crystal & symmetry & method & remark & result & measured \\
\hline
guanajuatite (Bi$_2$Se$_3$) & - & r2SCAN+D4 & - & average volume per atom 29 Å3/atom & volume = 28.11 Å³/atom (diffraction) \\
HoRh & Pm-3m & DFT (r2SCAN) & 4f levels left out & theoretical band-gap energy 0.0 eV & - \\